Computed values

Crystal  Space group  Case  lab value  Theory  Cell volume per atom [Å³ per atom]
ZrPt$_5$Ga$_2$  No. 139  -  -  r2SCAN  15.5
Sr3IrC  Cmcm  -  -  r²SCAN+rVV10  34.9
Er$_2$MgCu$_2$  No. 127  -  -  r2SCAN  20.7
ZrTa$_4$B$_{10}$  No. 166  -  -  r2SCAN  9.6
NiThN$_2$  No. 123  -  -  r2SCAN  12.7
HgAl$_8$As$_9$  No. 119  -  -  r2SCAN  23.4
Li3B8N9  Cm  -  -  r²SCAN+rVV10  8.8
LiPbI$_3$ (lithium lead triiodide)  No. 156  -  -  r²SCAN+rVV10  38.6
NaHgCl$_3$ (sodium trichloromercurate)  No. 62  -  -  HSE06+D3  25.0
WOs$_2$  No. 12  -  -  r2SCAN  14.6
TlSbO$_3$  No. 227  -  TlSbO3 (P6322): volume = 17.40 Å³/atom (diffraction)  r²SCAN+rVV10  14.8
KCuNb$_2$O$_6$  No. 12  without spin polarization  -  r2SCAN  15.0
pyrochlore lanthanum dititanate  No. 227  -  La2Ti2O7 (P21): volume = 12.65 Å³/atom (diffraction)  r2SCAN  12.9
Ta$_2$N (tantalum heminitride)  No. 162  -  -  r2SCAN  13.3
NbCo$_2$Ni  No. 123  -  -  r2SCAN  11.9
chalcopyrite copper thiogallate  -  -  volume = 18.72 Å³/atom (diffraction)  r2SCAN  18.6